Calculated properties

When scandium yttrium aluminum nitride (Sc3YAl2N6) in No. 164 is calculated with DFT (LDA), the volume is 10.4 Å³/atom.
We ran AM05 on rock-salt TiC (-1.5% axial strain in the [001] direction) and found that its volume is 9.8 Å³/atom. In experiments on unstrained TiC (Fm-3m), the volume is 10.13 Å³/atom (diffraction).